Calculations on Al1 As3 Ga3 P1 (#156) with PBEsol yield a c33 of 160.4 GPa, a c44 of 34.83 GPa, a ν_VRH of 0.253, a Vickers hardness (empirical model) of 6.529 GPa, a longitudinal sound velocity v_l (polycrystalline) of 5.321 km/s and a transverse sound velocity v_t of the polycrystalline aggregate of 3.058 km/s.
Calculations on As1 P1 Sb2 Sc4 (#164) with r2SCAN yield a c33 of 145.3 GPa, a c44 of 71.39 GPa, a ν_VRH of 0.243, a longitudinal sound velocity v_l (polycrystalline) of 5.568 km/s, a transverse sound velocity v_t of the polycrystalline aggregate of 3.246 km/s and a Debye characteristic temperature from elastic data of 379.6 K.
Calculations on Cl2 Zn1 (#166) with optB88-vdW yield a c33 of 29.18 GPa, a c44 of 4.29 GPa and a ν_VRH of 0.303.
With PBEsol, we obtain for Hf3 Si2 Te2 Zr1 (#156) a c33 of 179.5 GPa, a c44 of 109.9 GPa, a ν_VRH of 0.271, a longitudinal sound velocity v_l (polycrystalline) of 4.564 km/s, a transverse sound velocity v_t of the polycrystalline aggregate of 2.560 km/s and a Debye characteristic temperature from elastic data of 307.2 K.
Calculations on Ga1 La1 Ni2 (#194) with PBEsol yield a c33 of 124.4 GPa, a c44 of 24.70 GPa, a ν_VRH of 0.323, a longitudinal sound velocity v_l (polycrystalline) of 4.307 km/s, a transverse sound velocity v_t of the polycrystalline aggregate of 2.203 km/s and a Debye characteristic temperature from elastic data of 282.1 K.
With r2SCAN, we obtain for Al1 C2 Ge1 Nb4 (#187) a c33 of 284.1 GPa, a c44 of 158.4 GPa, a ν_VRH of 0.268, a longitudinal sound velocity v_l (polycrystalline) of 6.794 km/s, a transverse sound velocity v_t of the polycrystalline aggregate of 3.824 km/s and a Debye characteristic temperature from elastic data of 519.9 K.
Calculations on SrCa4Mg (P4/mmm) with HSE06 yield a c33 of 19.24 GPa, a c44 of 16.75 GPa, a ν_VRH of 0.262, a longitudinal sound velocity v_l (polycrystalline) of 4.113 km/s, a transverse sound velocity v_t of the polycrystalline aggregate of 2.336 km/s and a Debye characteristic temperature from elastic data of 222.4 K.
Calculations on Nb3MnFe2 (P4/mmm) with PBEsol yield a c33 of 329.3 GPa, a c44 of 61.06 GPa, a ν_VRH of 0.357, a longitudinal sound velocity v_l (polycrystalline) of 6.012 km/s, a transverse sound velocity v_t of the polycrystalline aggregate of 2.834 km/s and a Debye characteristic temperature from elastic data of 394.6 K.
With r2SCAN, we obtain for Fe2 Nb1 Ti3 (#123) a c33 of 263.4 GPa, a c44 of 82.67 GPa, a ν_VRH of 0.301, a longitudinal sound velocity v_l (polycrystalline) of 6.500 km/s, a transverse sound velocity v_t of the polycrystalline aggregate of 3.466 km/s and a Debye characteristic temperature from elastic data of 474.8 K.
Calculations on Ba3 Fe2 Ge1 O9 (#164) with PBEsol yield a c33 of 332.6 GPa, a c44 of 85.14 GPa, a largest local spin magnetic moment μ_spin of 3.064 μ_B, a ν_VRH of 0.250, a longitudinal sound velocity v_l (polycrystalline) of 6.539 km/s and a transverse sound velocity v_t of the polycrystalline aggregate of 3.773 km/s.
With PBEsol, we obtain for Cu1 P2 Zr1 (#129) a c33 of 230.2 GPa, a c44 of 64.53 GPa, a ν_VRH of 0.294, a longitudinal sound velocity v_l (polycrystalline) of 6.324 km/s, a transverse sound velocity v_t of the polycrystalline aggregate of 3.414 km/s and a Debye characteristic temperature from elastic data of 464.0 K.
Calculations on Zr2Ti2BiSb (I4mm) with HSE06 yield a c33 of 179.1 GPa, a c44 of 34.42 GPa, a ν_VRH of 0.330, a longitudinal sound velocity v_l (polycrystalline) of 4.747 km/s, a transverse sound velocity v_t of the polycrystalline aggregate of 2.389 km/s and a Debye characteristic temperature from elastic data of 289.6 K.
With r2SCAN, we obtain for Br5 Cs2 Sc1 (#123) (on the lattice of Cs2ScCl5) a c33 of 80.90 GPa, a c44 of 11.11 GPa, a ν_VRH of 0.302, a longitudinal sound velocity v_l (polycrystalline) of 3.053 km/s, a transverse sound velocity v_t of the polycrystalline aggregate of 1.624 km/s and a Debye characteristic temperature from elastic data of 164.5 K.
Calculations on Cs2 Sc1 Se4 Y1 (#164) with HSE06 yield a c33 of 78.85 GPa, a c44 of 22.34 GPa, a ν_VRH of 0.250, a longitudinal sound velocity v_l (polycrystalline) of 3.808 km/s, a transverse sound velocity v_t of the polycrystalline aggregate of 2.200 km/s and a Debye characteristic temperature from elastic data of 231.9 K.
With PBEsol, we obtain for Al2 Ta2 W3 (#166) a c33 of 457.8 GPa, a c44 of 27.82 GPa, a ν_VRH of 0.397, a longitudinal sound velocity v_l (polycrystalline) of 4.407 km/s, a transverse sound velocity v_t of the polycrystalline aggregate of 1.823 km/s and a Debye characteristic temperature from elastic data of 243.7 K.
Calculations on Cu3 Rh2 (#166) with r2SCAN yield a c33 of 332.2 GPa, a c44 of 71.69 GPa, a ν_VRH of 0.309, a longitudinal sound velocity v_l (polycrystalline) of 5.528 km/s, a transverse sound velocity v_t of the polycrystalline aggregate of 2.907 km/s and a Debye characteristic temperature from elastic data of 416.2 K.
With PBEsol, we obtain for Ca1 O6 Ta2 (#123) (on the lattice of SrTa2O6) a c33 of 422.8 GPa, a c44 of 59.17 GPa, a ν_VRH of 0.289, a longitudinal sound velocity v_l (polycrystalline) of 6.941 km/s, a transverse sound velocity v_t of the polycrystalline aggregate of 3.784 km/s and a Debye characteristic temperature from elastic data of 525.3 K.
With HSEsol, we obtain for Ba2 O1 Sr1 Tl1 (#123) a c33 of 70.29 GPa, a c44 of 26.48 GPa, a ν_VRH of 0.251, a longitudinal sound velocity v_l (polycrystalline) of 3.252 km/s, a transverse sound velocity v_t of the polycrystalline aggregate of 1.875 km/s and a Debye characteristic temperature from elastic data of 198.4 K.
Calculations on Pd1 V6 W1 (#139) with r2SCAN yield a c33 of 344.0 GPa, a c44 of 71.05 GPa, a ν_VRH of 0.332, a longitudinal sound velocity v_l (polycrystalline) of 6.025 km/s, a transverse sound velocity v_t of the polycrystalline aggregate of 3.022 km/s and a Debye characteristic temperature from elastic data of 422.1 K.
With PBEsol, we obtain for Co3 Mo1 Si5 (#156) a c33 of 329.6 GPa, a c44 of 87.85 GPa, a ν_VRH of 0.306, a longitudinal sound velocity v_l (polycrystalline) of 7.395 km/s, a transverse sound velocity v_t of the polycrystalline aggregate of 3.910 km/s and a Debye characteristic temperature from elastic data of 553.4 K.
Calculations on alpha-cristobalite SiO2 with HSE06 yield a c33 of 48.29 GPa, a c44 of 78.07 GPa, a ν_VRH of -0.225, a longitudinal sound velocity v_l (polycrystalline) of 5.820 km/s, a transverse sound velocity v_t of the polycrystalline aggregate of 4.478 km/s and a Debye characteristic temperature from elastic data of 576.3 K. As measured, it has a C33 of 42.4 GPa (Brillouin scattering), a C44 of 67.2 GPa (single crystal, Brillouin scattering), a Poisson's ratio of -0.166 (α-cristobalite, 298 K, isotropic aggregate average from single-crystal elastic constants) and a Debye temperature of 475 K (α-cristobalite, calorimetric, low-temperature limit, approximate). As measured, SiO2 (amorphous) has a longitudinal speed of sound of 5.96 km/s (typical value for silica optical fibre). As measured, SiO2 (amorphous, fused quartz) has a transverse speed of sound of 3764 m/s.
With vdW-DF3-opt1, we obtain for BaAgSeF (P4/nmm) a c33 of 64.72 GPa, a c44 of 32.69 GPa, a ν_VRH of 0.304, a longitudinal sound velocity v_l (polycrystalline) of 3.720 km/s, a transverse sound velocity v_t of the polycrystalline aggregate of 1.972 km/s and a Debye characteristic temperature from elastic data of 235.5 K.
Calculations on Cd4 Hg1 S6 Zn1 (#156) with PBEsol yield a c33 of 107.0 GPa, a c44 of 15.86 GPa, a ν_VRH of 0.368, a longitudinal sound velocity v_l (polycrystalline) of 4.080 km/s, a transverse sound velocity v_t of the polycrystalline aggregate of 1.865 km/s and a Debye characteristic temperature from elastic data of 217.4 K.
Calculations on Cd3 Ir2 Sc3 (#189) with PBEsol yield a c33 of 158.4 GPa, a c44 of 45.27 GPa, a ν_VRH of 0.326, a longitudinal sound velocity v_l (polycrystalline) of 4.205 km/s, a transverse sound velocity v_t of the polycrystalline aggregate of 2.139 km/s and a Debye characteristic temperature from elastic data of 267.9 K.